First-principles data

| Compound | Space group | Case | Method | Remark | Result | observed |
|---|---|---|---|---|---|---|
| Na4LiAuBi2 | P-6m2 | - | r²SCAN with spin-orbit coupling | - | Eg (r2SCAN+SOC) 0.61 eV; topological bandgap Eg from r2SCAN 0.61 eV | - |
| BiScO2S | P3m1 | - | r²SCAN | - | total magnetic moment per atom 0.0 μB per atom | - |
| GaTeCl | Pnnm | - | DD-r²SCANH with spin-orbit coupling | - | DD-r²SCANH direct–fundamental gap difference Eg,dir − Eg 0.08 eV | - |
| Ba2ZnMoO6 | Fm-3m | - | a calculation of effective masses (r²SCAN on HSE06's structure, without spin-orbit coupling) | - | direction-averaged hole mass 1.03 m_0; electron DOS mass 3.39 m_0; minimum directional electron effective mass 1.59 m_0; heaviest principal electron mass 1.59 m_0; CB to CB+1 separation ΔE at the CBM k-point 0.90 eV; hole DOS mass 9.64 m_0 | - |
| PbClF | P31m | - | r²SCAN+rVV10 | without LO-TO splitting | highest-frequency Γ mode without LO–TO splitting 303 1/cm | - |
| Cs2TiOF4 | P4mm | - | r²SCAN | - | total magnetic moment per atom 0.0 μB per atom | - |
| Cd(OH)2 | Cm | - | HSE06 | - | calculated E_gap 3.5 eV | Cd(OH)2 (P-3m1): band gap 4.45 eV (nanostructure, 40 nm, optical absorption) |
| K2Se5 | Cmcm | - | r²SCAN+rVV10 | - | volume 28 Å^3/atom | - |
| HgCrO4 | Cmcm | - | HSE06 | - | calculated minimum direct band gap 2.70 eV | - |
| Li3Ir | Fm-3m | - | PBE | - | total magnetic moment per atom 0.0 μB per atom | - |
| KHfTiN3 | I4mm | - | r²SCAN | - | D_calc 6.06 g/cm3; decomposition energy ΔEd (compound minus competing phases) -45 meV per atom; atomization energy per atom 5.90 eV/atom | - |
| Na5HfNb3O12 | P3 | - | r²SCAN | - | D_calc 4.87 g/cm3; decomposition energy ΔEd (compound minus competing phases) 59 meV per atom; atomization energy per atom 5.82 eV/atom | - |
| Sr2MgO2F2 | I4/mmm | - | DD-r²SCANH with spin-orbit coupling | - | calculated E_gap 7.3 eV | - |
| Ca2Mg2Cd | I4/mmm | wavelength: 532, thickness: 10 | PBEsol, for the best-conducting or the mean polarisation | - | lowest plasmon energy (best-conducting or mean polarization) 9.76 eV | - |
| Ta4BTe4 | P4/mcc | - | a learned potential, on a structure that the potential relaxed and DFT didn't | - | volume after relaxation with a machine-learning interatomic potential instead of DFT 27.49 Å^3/atom; MLIP formation energy (MLIP-relaxed structure, no DFT relaxation) -0.498 eV/atom; ML-potential decomposition energy (negative if stable, structure relaxed by the potential and not by DFT) 41 meV per atom | - |
| KAuTe | Cmcm | - | r²SCAN+rVV10 | without LO-TO splitting | highest-frequency Γ mode without LO–TO splitting 193 1/cm | - |
| RbB2F7 | Cm | - | r²SCAN | - | electronic part of the relative permittivity (εel) 1.81 | - |
| Na3(N3)2F | Immm | - | HSE06, of the electrons alone, at long wavelengths | - | birefringence 0.293; index of refraction 1.482 | - |
| MgGeSb2 | P-4m2 | - | r²SCAN+rVV10 | - | D_calc 4.55 g/cm3; decomposition energy ΔEd (compound minus competing phases) 153 meV per atom; atomization energy per atom 2.91 eV/atom; electronic density of states at the Fermi level N(EF) 0.12 per eV per atom | - |
| MoGeSi | I4mm | - | r²SCAN+rVV10 | - | volume 14 Å^3/atom | - |
| Zr2Co | I4/mcm | - | r²SCAN | - | total magnetic moment per atom 0.0 μB per atom | - |
| BaHSCl | C2/m | - | vdW-DF-cx | - | volume 27 Å^3/atom | - |
| MgBeTe2 | I-42d | - | HSE06 | - | calculated minimum direct band gap 2.86 eV | - |
| pseudowollastonite (CaSiO3) | C2/c | - | r²SCAN, of the electrons alone, at long wavelengths | - | index of refraction 1.648; birefringence 0.039 | CaSiO3 (wollastonite, P-1): refractive index 1.61 (at 589 nm, anisotropic crystal), size of the birefringence 0.014 (single crystal, at 589 nm) |